Volume, by material and method

C5H5BF3NO (P-1). Calculations give 9.46 Å³/atom with r2SCAN+rVV10. In the lab it is 10.15 Å³/atom (93 K, diffraction).

Ba4Ga2O7 (P21/c). Calculations give 17.49 Å³/atom with DFT-r2SCAN, 17.75 Å³/atom with DFT-HSE06 and 17.12 Å³/atom with r2SCAN+rVV10. Measurements give 17.47 Å³/atom (diffraction).

C5H7Cl2NO2 (P21/c). Calculations give 10.82 Å³/atom with r2SCAN+rVV10. In the lab it is 11.33 Å³/atom (173 K, diffraction).

feldspar-type SrGa2Si2O8. Calculations give 14.06 Å³/atom with DFT-r2SCAN. In the lab it is 13.97 Å³/atom (diffraction).

CdI2 (P-3m1). Calculations give 37.24 Å³/atom with HSE06+D3, 34.22 Å³/atom with DFT (LDA) and 36.21 Å³/atom with r2SCAN+D3(BJ). In the lab it is 35.47 Å³/atom (diffraction).

C6H12FeN8O8 (P-1). Calculations give 9.37 Å³/atom with r2SCAN+rVV10. In the lab it is 10.66 Å³/atom (123 K, diffraction).

Ba2MnS3 (Pnma). Calculations give 26.85 Å³/atom with r2SCAN+rVV10 and 27.34 Å³/atom with DFT-r2SCAN. Experiment gives 27.35 Å³/atom (25 K, diffraction) and 26.93 Å³/atom (diffraction).

C8H12Br4 (P21/c). Calculations give 11.73 Å³/atom with r2SCAN+rVV10. Experiment gives 12.15 Å³/atom (143 K, diffraction).